First-principles data

formula  space group  theory  result  observed
D in an Ir-based matrix with 220 ppm Ru solute (T = 530 °C)  -  Ours   (LDA)  migration barrier 0.476 eV; trap's binding energy 0.0791 eV; log10 of the apparent Sieverts' constant in mol/(m³ Pa^½) -4.66; log10 of the permeability in mol/(m s Pa^½) -14.53  -
barium nickel germanide BaNiGe  Pnma  a learned potential, on a structure that the potential relaxed and DFT didn't  volume by a learned potential, on a structure that it relaxed and DFT didn't 24.69 Å³ per atom; formation energy by a learned potential, on a structure that it relaxed and DFT didn't -0.534 eV per atom; energy above rivals by a learned potential, on a structure that it relaxed and DFT didn't -28 meV per atom  volume 25.03 Å³/atom (293 K, diffraction)